Computed values

Compound; Space group; System; Theory; Remark; Incompressibility [GPa]; lab value
O2W; P4_2/mnm; on the lattice of SnO2; PET-OMAD-S (machine-learned potential); -; 174; -
pyrite-type CdS2; -; -; DFT (PBE); -; 57; -
ordered NiGe0.25Si0.75; Cmc2_1; -; PET-OMat-S (machine-learned potential); doubtful: it relaxed to a cell whose proportions differ from the given one's by over 8%; 155; -
AlIn2P3; P3m1; -; DFT (PBE); -; 66; -
NbRu2Mo; P4mm; -; PET-OMat-S (machine-learned potential); -; 216; -
AgRbS; P4/nmm; -; DFT (PBEsol); -; 31; -
InNi2Sb; P-6m2; -; SevenNet-0 (machine-learned potential); -; 111; -
NaCl-type MgTe; -; -; PBE+SOC; -; 46; -
Pt3Cu3Si2; Pmmm; -; PET-OMat-S (machine-learned potential); -; 185; -
LiCuS; F-43m; -; PBEsol+U; -; 72; -
rock-salt TiN; Fm-3m; -; DFT (PBE); -; 280; bulk modulus = 318 GPa (rock-salt)
AlInO3; Pm-3m; on the lattice of YAlO3; SevenNet-l3i5 (machine-learned potential); -; 191; -
BaBi2Pb2; P-3m1; -; DFT (PBE); -; 23; -
α-PbO2-type O2Sn; -; -; vdW-DF; -; 140; bulk modulus = 208 GPa (powder, X-ray diffraction in a diamond anvil cell)
Co2CuNi; Pmm2; -; PET-OMat-S (machine-learned potential); -; 189; -
Se2Zr; P2_1/c; -; r2SCAN+D3(BJ); -; 60; -
ordered NbAs0.25P0.75; C2; -; PET-OMat-S (machine-learned potential); -; 178; -
1T-S2Ti; -; -; rev-vdW-DF2; -; 41; bulk modulus = 45.9 GPa (by x-ray diffraction under pressure)
NV; Fm-3m; -; CHGNet 0.3.0 (machine-learned potential); -; 220; NV (Fm-3m): bulk modulus = 267.7 GPa (film, from elastic constants measured by line-focus acoustic microscopy)
AlMoN2; P3m1; -; PET-OMAD-S (machine-learned potential); -; 234; -
W5Ta; Cmmm; -; MACE-MPA-0 (machine-learned potential); -; 348; -
Pb3SnTe4; Cmmm; -; DFT (PBEsol); -; 45; -
Pt; Fm-3m; -; MEAM (force field); -; 289; bulk modulus = 278.3 GPa (fcc)
antifluorite Cu2S; -; -; PET-OMat-S+D3(BJ) (machine-learned potential); -; 128; -